Simulation summary

[DFT-PBEsol] C₃NbTa₂ [P3̄m1, #164]: near-Fermi-level density of states (DOS, window half-width ≈ 0.2 eV) = 0.319 states/eV per atom, Hill shear modulus = 227.9 GPa, isotropic Young's modulus in the Voigt–Reuss–Hill (VRH) scheme = 557.6 GPa, single-crystal elastic constant C11 = 627.7 GPa, single-crystal elastic constant C12 = 168.8 GPa, single-crystal elastic constant C13 = 213.2 GPa
[DFT-PBE] GePbS₂Se₂, two-dimensional structure, on the lattice of SnGeS2Se2: near-Fermi-level density of states (DOS, window half-width ≈ 0.2 eV) = 0.319 states/eV per atom
[LAK] Au₄SbSn [R3, #146], at 2 GPa: near-Fermi-level density of states (DOS, window half-width ≈ 0.2 eV) = 0.359 states/eV per atom
[rSCAN] BaCdGa₂Pd [P4/nmm, #129]: near-Fermi-level density of states (DOS, window half-width ≈ 0.2 eV) = 0.625 states/eV per atom
[TPSS] TaSiC2 [P63mc]: near-Fermi-level density of states (DOS, window half-width ≈ 0.2 eV) = 0.356 states/eV per atom
[DFT-PBE] Ir₃NiSi₄ [R3, #146]: near-Fermi-level density of states (DOS, window half-width ≈ 0.2 eV) = 0.300 states/eV per atom
[DFT-PBEsol] Cu3Ni [Pm-3m]: near-Fermi-level density of states (DOS, window half-width ≈ 0.2 eV) = 0.520 states/eV per atom, Fermi velocity averaged over the Fermi surface = 4.912 10⁵ m/s, single-crystal elastic constant C44 = 98.39 GPa
[DFT-PBEsol] Al₂Mg [Fd3̄m, #227], -0.75% biaxial strain in the (001) plane: near-Fermi-level density of states (DOS, window half-width ≈ 0.2 eV) = 0.346 states/eV per atom, E_strained − E_unstrained = 0.422 meV/atom, ⟨σ∥⟩ (tension positive) = -0.671 GPa
[DFT-PBE] BiPt [Pm3̄m, #221]: near-Fermi-level density of states (DOS, window half-width ≈ 0.2 eV) = 0.413 states/eV per atom
[rVV10] GeS [P6₃/mmc, #194]: near-Fermi-level density of states (DOS, window half-width ≈ 0.2 eV) = 0.081 states/eV per atom, energy difference ΔE vs. the rock salt (B1) structure = 84.11 meV/atom
[DFT-PBE] AuInSb₂ [C2/m, #12]: near-Fermi-level density of states (DOS, window half-width ≈ 0.2 eV) = 0.481 states/eV per atom
[DFT (LDA)] Co₆NiPt [P4/mmm, #123]: near-Fermi-level density of states (DOS, window half-width ≈ 0.2 eV) = 1.165 states/eV per atom, spin polarization ratio near the Fermi energy = -62.64 %, max. atomic spin moment ms = 1.661 Bohr magnetons
[DFT-PBEsol] CdCu₃S₂Se₂ [P3m1, #156], at 8 GPa: near-Fermi-level density of states (DOS, window half-width ≈ 0.2 eV) = 0.639 states/eV per atom
[PBE+D3(BJ)] ReSSe₃W [P3m1, #156], at 2 GPa: near-Fermi-level density of states (DOS, window half-width ≈ 0.2 eV) = 0.548 states/eV per atom, max. atomic spin moment ms = 0.000 Bohr magnetons
[DFT-PBEsol] LaMn₂Si₂ [I4/mmm, #139], +3% biaxial strain in the (001) plane, other dimensions held: near-Fermi-level density of states (DOS, window half-width ≈ 0.2 eV) = 0.630 states/eV per atom, spin polarization ratio near the Fermi energy = -20.90 %, max. atomic spin moment ms = 1.846 Bohr magnetons, ⟨σ∥⟩ (tension positive) = 7.838 GPa [experiment: unstrained LaMn2Si2 (I4/mmm): ordered moment = 2.74 μB (for Mn, 4.2 K, neutron powder diffraction)]
[DFT-PBEsol] rock-salt CNb [Fm3̄m, #225], on the lattice of NbN: near-Fermi-level density of states (DOS, window half-width ≈ 0.2 eV) = 0.340 states/eV per atom
[DFT-PBEsol] GeN₄Si₂Sn [I4̄, #82]: near-Fermi-level density of states (DOS, window half-width ≈ 0.2 eV) = 0.127 states/eV per atom
[rev-vdW-DF2] LuIn3 [Pm-3m], -3.6% biaxial strain in the (001) plane: near-Fermi-level density of states (DOS, window half-width ≈ 0.2 eV) = 0.438 states/eV per atom, E_strained − E_unstrained = 23.55 meV/atom, ⟨σ∥⟩ (tension positive) = -4.461 GPa
[SCAN] Na₃Sb [Pmm2, #25], +0.8% uniaxial strain along [010] (remark: doubtful): near-Fermi-level density of states (DOS, window half-width ≈ 0.2 eV) = 0.215 states/eV per atom, Fermi velocity averaged over the Fermi surface = 7.056 10⁵ m/s
[DFT-PBE] GeMoSi₃Ti₃ [Pm, #6], -1% biaxial strain in the (001) plane: near-Fermi-level density of states (DOS, window half-width ≈ 0.2 eV) = 0.568 states/eV per atom
[WC] NbO₆Ta₂ [P3̄m1, #164]: near-Fermi-level density of states (DOS, window half-width ≈ 0.2 eV) = 0.546 states/eV per atom
[revPBE] delta-HfN: near-Fermi-level density of states (DOS, window half-width ≈ 0.2 eV) = 0.316 states/eV per atom, Fermi velocity averaged over the Fermi surface = 10.52 10⁵ m/s, Hill shear modulus = 153.4 GPa, isotropic Young's modulus in the Voigt–Reuss–Hill (VRH) scheme = 384.8 GPa, single-crystal elastic constant C11 = 563.2 GPa, single-crystal elastic constant C12 = 109.9 GPa [experiment: shear modulus = 202 GPa (cubic), Young's modulus = 530 GPa (fcc), C11 = 679 GPa (295 K, neutron scattering), C12 = 119 GPa (rock salt)]
[DFT-PBE] Cu₂P₂Zr [P3̄m1, #164], +2.4% uniaxial strain along [0001]: near-Fermi-level density of states (DOS, window half-width ≈ 0.2 eV) = 0.156 states/eV per atom
[DFT (r2SCAN)] CSi [P6₃/mmc, #194]: near-Fermi-level density of states (DOS, window half-width ≈ 0.2 eV) = 0.074 states/eV per atom, energy relative to the P63mc phase = 860.9 meV/atom